When Hf2Zr2CN3 (space group P3m1) (+3% biaxial strain in the (0001) plane) is calculated with TPSS, the density of states N(E) averaged over approximately E_F ± 0.2 eV is 0.254 states/eV per atom. We ran HSE06 on ZrAgAl (space group P-62m) and found that its density of states N(E) averaged over approximately E_F ± 0.2 eV is 0.244 states/eV per atom, its polycrystalline shear modulus in the Voigt-Reuss-Hill approximation is 62.19 GPa, its VRH Young's modulus is 158.9 GPa, its second-order elastic constant C11 is 193.0 GPa, its second-order elastic constant C12 is 77.04 GPa and its second-order elastic constant C13 is 88.90 GPa. We ran HSE06 on Pd₃Au₂Ga₂ (space group No. 12) (-1% uniaxial strain along [001]) (remark: doubtful: the cells may differ in a second way, such as a distortion that only some of them made, so their differences needn't come from the stated change) and found that its density of states N(E) averaged over approximately E_F ± 0.2 eV is 0.270 states/eV per atom, its strain energy per atom is -2.395 meV/atom and its uniaxial normal stress (compression negative) is 0.414 GPa. When Ti₃SiB (space group No. 63) (at 2 GPa) is calculated with BEEF-vdW, the density of states N(E) averaged over approximately E_F ± 0.2 eV is 0.728 states/eV per atom. When AuPd4In (space group Cmmm) is calculated with GGA-PBEsol, the density of states N(E) averaged over approximately E_F ± 0.2 eV is 0.458 states/eV per atom, the polycrystalline shear modulus in the Voigt-Reuss-Hill approximation is 51.36 GPa, the VRH Young's modulus is 140.5 GPa, the Poisson's ratio (Voigt–Reuss–Hill average) is 0.368, the longitudinal sound speed in the polycrystalline material is 4.349 km s⁻¹ and the S-wave velocity of the polycrystalline material is 1.986 km s⁻¹. When TiCoGe (space group No. 189) is calculated with optB88-vdW, the density of states N(E) averaged over approximately E_F ± 0.2 eV is 0.915 states/eV per atom and the maximum local spin moment is 0.000 μ_B. We ran r²SCAN on Ti8Pt (space group I4/mmm) and found that its density of states N(E) averaged over approximately E_F ± 0.2 eV is 1.661 states/eV per atom. Experiment gives CoPt3 (Pm-3m) a C11 of 297 GPa (L12 ordered (Cu3Au type), single crystal, 300 K, inelastic neutron scattering). When CoPt3 (space group Pm-3m) is calculated with HSE06, the density of states N(E) averaged over approximately E_F ± 0.2 eV is 0.574 states/eV per atom, the electron spin polarization in an energy window around E_F is 2.55 %, the polycrystalline shear modulus in the Voigt-Reuss-Hill approximation is 81.69 GPa, the VRH Young's modulus is 218.3 GPa, the second-order elastic constant C11 is 285.1 GPa and the second-order elastic constant C12 is 190.7 GPa. When Ag3Cl5 (space group C2/m) (+2% uniaxial strain along [010]) is calculated with vdW-DF2, the density of states N(E) averaged over approximately E_F ± 0.2 eV is 0.377 states/eV per atom, the strain energy per atom is 0.197 meV/atom and the uniaxial normal stress (compression negative) is 0.433 GPa. We ran optPBE-vdW on MoAu₃Ni (space group No. 15) (on the lattice of MoPt3Ni) and found that its density of states N(E) averaged over approximately E_F ± 0.2 eV is 0.934 states/eV per atom. We ran AM05 on Al (space group Fm-3m) (at 5 GPa) and found that its density of states N(E) averaged over approximately E_F ± 0.2 eV is 0.372 states/eV per atom and its ⟨v_F⟩ is 14.61 10⁵ m/s. When La₃Pt₃InGaSn (space group No. 6) (-3% biaxial strain in the (100) plane) is calculated with r²SCAN+SOC, the density of states N(E) averaged over approximately E_F ± 0.2 eV is 0.538 states/eV per atom. We ran PBEsol+SOC on UPdCu4 (space group F-43m) and found that its density of states N(E) averaged over approximately E_F ± 0.2 eV is 1.488 states/eV per atom. When RuNiPtGa (space group F-43m) is calculated with WC, the density of states N(E) averaged over approximately E_F ± 0.2 eV is 1.453 states/eV per atom and the ⟨v_F⟩ is 1.662 10⁵ m/s. When SrAuAs (space group No. 187) (-2.4% biaxial strain in the (0001) plane) is calculated with HSE06, the density of states N(E) averaged over approximately E_F ± 0.2 eV is 0.208 states/eV per atom, the ⟨v_F⟩ is 4.398 10⁵ m/s, the strain energy per atom is 18.73 meV/atom and the average of the two in-plane principal stresses (tension taken as positive) is -5.175 GPa. We ran LDA on NiS₂ (nickel disulfide) (space group No. 166) and found that its density of states N(E) averaged over approximately E_F ± 0.2 eV is 0.535 states/eV per atom and its ⟨v_F⟩ is 3.709 10⁵ m/s. When PbSnZnSe₃ (space group No. 107) (at 4 GPa) is calculated with r²SCAN (remark: doubtful: the average over energy may be far from the value at the Fermi level itself, and can even change the other way), the density of states N(E) averaged over approximately E_F ± 0.2 eV is 0.099 states/eV per atom. When La₂AgGa (space group No. 225) is calculated with HSE06, the density of states N(E) averaged over approximately E_F ± 0.2 eV is 0.695 states/eV per atom, the ⟨v_F⟩ is 2.712 10⁵ m/s, the polycrystalline shear modulus in the Voigt-Reuss-Hill approximation is 23.07 GPa, the VRH Young's modulus is 60.33 GPa, the second-order elastic constant C11 is 75.16 GPa and the second-order elastic constant C12 is 40.86 GPa. We ran r²SCAN+SOC on AuSnBi (space group I4mm) and found that its density of states N(E) averaged over approximately E_F ± 0.2 eV is 0.428 states/eV per atom. We ran GGA-PBEsol on Ga2Sb2NP3 (space group P3m1) and found that its density of states N(E) averaged over approximately E_F ± 0.2 eV is 0.219 states/eV per atom. We ran MS-B86bl on Y3ZrRh4 (space group P4/mmm) (+1% biaxial strain in the (001) plane) (remark: doubtful: the k-mesh, or the interpolation on it, may be too coarse) and found that its density of states N(E) averaged over approximately E_F ± 0.2 eV is 0.552 states/eV per atom. We ran PBEsol+SOC on Pt₃Ni (space group No. 194) (at 8 GPa) and found that its density of states N(E) averaged over approximately E_F ± 0.2 eV is 1.627 states/eV per atom, its maximum local spin moment is 0.469 μ_B and its largest single-atom μ_orb (magnitude) is 0.042 μ_B. When In₃As₂Sb (space group No. 164) (+2.4% uniaxial strain along [0001], other dimensions held) is calculated with r²SCAN+D3(BJ), the density of states N(E) averaged over approximately E_F ± 0.2 eV is 0.451 states/eV per atom. We ran optPBE-vdW on Co2Pd2Cu (space group I4mm) and found that its density of states N(E) averaged over approximately E_F ± 0.2 eV is 0.832 states/eV per atom, its electron spin polarization in an energy window around E_F is -53.69 % and its maximum local spin moment is 1.761 μ_B.